{"compound": "FeSi-type ruthenium monosilicide", "space_group": "P2_13, no. 198", "method": "DFT-LDA", "incompressibility [GPa]": 236}
{"compound": "CrCdTe2", "space_group": "R3m, no. 160", "method": "PET-OMat-S (machine-learned potential)", "c44 [GPa]": 7.42, "Voigt-Reuss-Hill Poisson ratio ν_VRH": 0.399, "isotropic aggregate V_P [km/s]": 3.046, "polycrystalline shear wave velocity [km/s]": 1.247, "θ_D from elastic constants [K]": 130.8}
{"compound": "Pb2BiTaO6", "space_group": "R-3, no. 148", "method": "DFT (PBE)", "CBM effective mass [m_0]": 0.64}
{"compound": "Ba2OI2", "space_group": "Cmmm, no. 65", "method": "HSE06@PBE", "calculated E_g (direct) [eV]": 3.618}
{"compound": "4H-SiC", "space_group": "P63mc", "system": "+2.25% biaxial strain in the (0001) plane", "method": "PET-OMat-S (machine-learned potential)", "remark": "without LO-TO splitting", "maximum zone-center phonon frequency (no LO-TO splitting) [1/cm]": 874, "experimental value": "unstrained SiC (3C (zinc blende), F-43m): highest zone-centre phonon = 797.5 cm⁻¹ (292 K, FTIR reflectance)"}
{"compound": "marcasite-type ruthenium ditelluride", "system": "+2.4% uniaxial strain along [100]", "method": "HSE06@PBE", "calculated electronic band gap [eV]": 0.8, "experimental value": "unstrained RuTe2 (phase not stated): band gap = 0.25 eV (thermal gap)"}
{"compound": "ScInSi2O7", "space_group": "C2/c", "method": "MACE-MPA-0 (machine-learned potential)", "volume per atom [Å³ per atom]": 12}
{"compound": "KLaHf2O6", "space_group": "P4/mmm, no. 123", "method": "DFT (PBEsol)", "CBM effective mass [m_0]": 0.56}
{"compound": "AuAg2In", "space_group": "P3m1, no. 156", "system": "+2.4% biaxial strain in the (11-20) plane", "method": "DFT (PBEsol)", "remark": "doubtful", "mean Fermi speed [10⁵ m/s]": 9.857}
{"compound": "InAl2N3", "space_group": "Cmc2_1, no. 36", "system": "+1.5% uniaxial strain along [001]", "method": "DFT (r2SCAN)", "CBM effective mass [m_0]": 0.25}
{"compound": "NbMoN2", "space_group": "P-3m1, no. 164", "method": "PET-OMat-S (machine-learned potential)", "lowest q = 0 optical phonon frequency ν_opt (minus sign if imaginary) [1/cm]": 160.7}
{"compound": "LiS4Br", "system": "atomically thin sheet", "method": "hybrid DFT (HSE06)", "electron work function [eV]": 5.8}
{"compound": "germanium dioxide", "space_group": "C222_1, no. 20", "method": "DFT (PBEsol)", "calculated E_g (direct) [eV]": 3.271, "experimental value": "GeO2 (rutile, P42/mnm): band gap = 4.68 eV (10 K, optical absorption)"}
{"compound": "In2GaP2Bi", "space_group": "P3m1, no. 156", "system": "-0.5% biaxial strain in the (0001) plane", "method": "MS2", "density of states within about 0.2 eV of the Fermi energy [states/eV per atom]": 0.029}
{"compound": "K3TaNb2O9", "space_group": "P4mm, no. 99", "system": "+4.5% shear strain between [110] and [001]", "method": "DFT (PBEsol)", "shear stress [GPa]": 3.968}
{"compound": "Y2Re4SiGeC2", "space_group": "Amm2, no. 38", "system": "at 12 GPa", "method": "DFT (r2SCAN)", "distance from C to its farthest first-shell neighbor [Å]": 1.921, "ΔV/V_0 [%]": -4.866}